With r2SCAN, we obtain for Ru2TaWO8 (#44) a cell volume per atom of 11.0 Å^3/atom.
With r2SCAN, we obtain for ScNi (Pnma) a cell volume per atom of 16.3 Å^3/atom. Experimentally, ScNi (Pm-3m) has a volume of 15.94 Å³/atom (diffraction).
Calculations on CsYSe2 (#166) with r2SCAN+rVV10 yield a cell volume per atom of 32.0 Å^3/atom.
Calculations on Ca4Ni3V(P2O7)4 (P1) with r2SCAN+U yield a cell volume per atom of 11.4 Å^3/atom.
Calculations on PdTi39N40 (#8) with r2SCAN yield a cell volume per atom of 9.5 Å^3/atom.
Calculations on Zn31SnTe32 (#215) with r2SCAN+rVV10 yield a cell volume per atom of 28.6 Å^3/atom.
Calculations on Sr2Sc2GeO3 (P4/nmm) with r2SCAN yield a cell volume per atom of 18.1 Å^3/atom.
With r2SCAN, we obtain for Dy15H4O15F11 (#8) a cell volume per atom of 12.8 Å^3/atom.
Calculations on BeAl2O4 (#227) with HSE06 yield a cell volume per atom of 8.1 Å^3/atom. When BeAl2O4 (Pnma) is measured, the volume is 8.12 Å³/atom (298 K, diffraction).
With r2SCAN+rVV10, we obtain for RbNa2Al4Ti6N13 (#156) a cell volume per atom of 10.9 Å^3/atom.
With r2SCAN+rVV10, we obtain for NaCl-type HoTe a cell volume per atom of 28.1 Å^3/atom. When it is measured, the volume is 27.98 Å³/atom (diffraction).
Calculations on Mg2Tc3Ge (P63/mmc) with PBEsol yield a cell volume per atom of 16.0 Å^3/atom.
Calculations on D023 TiAl3 with r2SCAN yield a cell volume per atom of 15.6 Å^3/atom.
With r2SCAN, we obtain for SrCu2O2 (#141) a cell volume per atom of 14.6 Å^3/atom.
Calculations on MnP-type PdSi (#62) with r2SCAN+rVV10 yield a cell volume per atom of 14.6 Å^3/atom. Measurements on it find a volume of 14.65 Å³/atom (diffraction).
With HSE06, we obtain for LiSr2IrO6 (#87) a cell volume per atom of 12.2 Å^3/atom.
With HSE06, we obtain for CdInAlGeP4 (I-4) a cell volume per atom of 22.7 Å^3/atom.
Calculations on PbY2WO7 (#63) with r2SCAN yield a cell volume per atom of 13.9 Å^3/atom.
Calculations on YAcGaN3 (C2/c) with r2SCAN+rVV10 yield a cell volume per atom of 15.2 Å^3/atom.
Calculations on Mn3Co4Ge6 (Cmm2) with r2SCAN yield a cell volume per atom of 13.3 Å^3/atom.
With r2SCAN+D4, we obtain for Sb2As2OSe2S3 (#2) a cell volume per atom of 24.6 Å^3/atom.
Calculations on Rb2Zr6O6N3 (#193) with r2SCAN yield a cell volume per atom of 14.9 Å^3/atom.
Calculations on CuReO4 (#62) with r2SCAN yield a cell volume per atom of 13.9 Å^3/atom.
Calculations on CeThO4 (R-3m) with PBEsol yield a cell volume per atom of 13.7 Å^3/atom.